First-principles data

Calculations on orthorhombic Hf₂GeN₄ (Pnma) with PET-OMat, harmonic, on a structure that the potential relaxed and DFT didn't yield a lowest optical phonon at Γ (negative if imaginary) by a learned potential of 67 cm⁻¹, a highest phonon at Γ without the LO shift by a learned potential of 785 cm⁻¹, a lowest phonon among the waves that double the cell (negative if imaginary) by a learned potential of 41 cm⁻¹, a most imaginary phonon (negative, or 0 if there is none) by a learned potential of 0 cm⁻¹, a top of the phonon spectrum by a learned potential of 786 cm⁻¹ and a mean phonon frequency by a learned potential of 381 cm⁻¹. With HSE06, we obtain for luzonite Cu₃AsS₄ a calculated band gap of 0.7 eV. Experimentally, Cu3AsS4 (I-42m) has a band gap of 1.2 eV. With r2SCAN, we obtain for SrYGaTe4 (C2/m) a calculated least direct gap of 1.15 eV. With r2SCAN, we obtain for orthorhombic AuFeSr₂S₄ (Pmc2₁) a density of 4.82 g/cm³, an energy above competing phases of 66 meV/atom and a cohesive energy of 4.30 eV/atom. Calculations on tetragonal FeCuBaO₃ (I4/mmm) with r2SCAN+U yield a formation energy of -1.9 eV per atom. With r2SCAN, we obtain for cubic Be₄Fe₈Re₃Sc (Pm-3m) a volume of 12 Å³ per atom. With r2SCAN+rVV10, we obtain for ScIrSbTe5 (P21/m) a density of 7.30 g/cm³, an energy above competing phases of 67 meV/atom, a cohesive energy of 3.96 eV/atom and a states at Fermi level of 0.27 per eV per atom. With r2SCAN, we obtain for monoclinic Mo₄AlN₅ (Pm) a density of 8.23 g/cm³, an energy above competing phases of 69 meV/atom and a states at Fermi level of 0.28 per eV per atom. Calculations on Li3CaAgSeI4 (P3m1) with r2SCAN yield a calculated band gap of 3.0 eV. Calculations on orthorhombic Y₂Ca₂O₅ (Pbam) with r2SCAN yield a formation energy of -3.5 eV per atom. With r2SCAN, we obtain for orthorhombic V₃S₄ (Pnnm) a magnetic moment of 0.0 μB per atom. Calculations on SrY2BiSe6 (P1) with r2SCAN yield a calculated least direct gap of 0.26 eV. With r2SCAN, we obtain for triclinic Ca₂AgP₂O₈ (P-1) a largest atomic moment of 0.44 μB, a magnetisation of 0.00 T and a lead of parallel spins over the best other order of -43 meV per magnetic atom. With r2SCAN, we obtain for monoclinic In₂MgSrO₅ (P2₁/m) a density of 6.01 g/cm³. Calculations on orthorhombic Rb₂NH₂Cl (Pmn2₁) with r2SCAN+rVV10 yield a volume of 19 Å³ per atom. Calculations on a (112)-oriented surface of tetragonal FeNb₂ (I4/mmm) with r2SCAN yield a surface energy of 2.5 J/m².